formula & space group & case & method & remark & result & measured \\
\hline
Ir₂TeSeF₂ & P3m1 & P3m1 order with 25% unlike pairs & LDA & - & DOS within ~0.4 eV of EF 0.722 states/eV per atom & - \\
RbAlBiH & P3m1 & - & r2SCAN & - & formation energy per atom -0.4 eV/atom & - \\
Mg6GeO8 & Fm-3m & +1.6% biaxial strain in the (001) plane & HSE06 & doubtful & harmonic average of the effective mass of holes over crystal directions 1.262 m0 & - \\
Hf3Te2Se & R32 & - & PBEsol & - & elastic modulus C44 118.5 GPa; Poisson's ratio (Voigt–Reuss–Hill average) 0.261; longitudinal wave velocity of the polycrystalline aggregate 4.328 km s⁻¹; S-wave velocity of the polycrystalline material 2.463 km s⁻¹; Debye temperature (elastic) 293.7 K & - \\
Nb₄VCo₅ & P4/mmm & - & r2SCAN & - & ρ_calc 8.890 g/cc; mean NN distance 2.574 Å; a-axis lattice constant 2.773 Å; unit cell dimension c 17.43 Å; Co-site bond length averaged over the 12 nearest neighbours 2.674 Å & - \\
Li2MgSiS4 & I-4 & +2% biaxial strain in the (001) plane & HSE06 & - & electron effective mass m* 0.48 m0 & - \\
ZnAs₂ & I4₁22 & - & SCAN+rVV10 & - & cell volume per atom 21 Å^3/atom & ZnAs2 (P21/c): volume 23.29 Å³/atom (diffraction) \\
C4H4N8O2 & P21/c & at 3 GPa & PET-OMAD-S+D3(BJ) (machine-learned potential) & without LO-TO splitting & highest-frequency Γ mode without LO–TO splitting 3205 1/cm & - \\
CCl₃F & Pnma & - & rVV10 & - & cell volume per atom 22 Å^3/atom & - \\
Mg₃PN₃ & P6₃/mmc & - & PBEsol & - & modulus of rigidity (Hill average) 45.93 GPa; VRH Young's modulus 119.6 GPa; elastic modulus C11 132.2 GPa; elastic modulus C12 85.37 GPa; elastic modulus C13 71.19 GPa; elastic modulus C33 193.4 GPa & - \\
In₃BP₂As₂ & Cmm2 & - & r2SCAN & - & electron effective mass m* 0.24 m0 & - \\
BaCdAsF & P4/nmm & +0.75% uniaxial strain along [001] & GW (G₀W₀@HSE06) & - & theoretical minimum direct band gap 1.984 eV & - \\
Ti₆ZnGa & Pm3̄ & - & r2SCAN & - & a-axis lattice constant 5.046 Å; ρ_calc 5.458 g/cc; mean NN distance 2.588 Å; shortest center-to-vertex distance in the Zn coordination polyhedron 2.818 Å; longest Zn bond length in the first coordination shell 2.818 Å & - \\
BaRu₂GeP & I4mm & - & RPA@r2SCAN & - & formation energy per atom -0.7 eV/atom & - \\
LaTaO4 & I41/amd & - & HSE06 & - & bulk modulus B 118 GPa & - \\
Y₅LiIn₄ & P4/mmm & at 1 GPa & r2SCAN & - & a-axis lattice constant 3.618 Å; unit cell dimension c 19.68 Å; ρ_calc 5.869 g/cc; mean NN distance 3.213 Å; shortest center-to-vertex distance in the In coordination polyhedron 3.191 Å; longest In bond length in the first coordination shell 4.045 Å & - \\
Zn₃CuO & Pm3̄m & - & PBEsol & - & cell volume per atom 13 Å^3/atom & - \\
In₂SeS & R3m & - & PET-OMat-S+D3(BJ) (machine-learned potential) & - & bulk modulus B 28 GPa & - \\
Rh₈CuNi & P4/mmm & at 16 GPa & PBEsol & - & cell volume per atom 12 Å^3/atom & - \\
La3Y2ScO9 & P3m1 & - & BEEF-vdW & doubtful & electron effective mass m* 1.85 m0 & - \\
MgLa3Ce3Sn & P-4m2 & +2% biaxial strain in the (110) plane & SevenNet-l3i5 (machine-learned potential) & - & cell volume per atom 31 Å^3/atom & - \\
USbBi & P4/nmm & +3.6% biaxial strain in the (100) plane & HLE17 & - & theoretical E_gap 0.0 eV & - \\
NaLiSe & Cmme & - & MACE-MPA-0 (machine-learned potential) & - & cell volume per atom 26 Å^3/atom & - \\
Ag₃Hg & Pm3̄m & - & PBEsol & - & cell volume per atom 18 Å^3/atom & - \\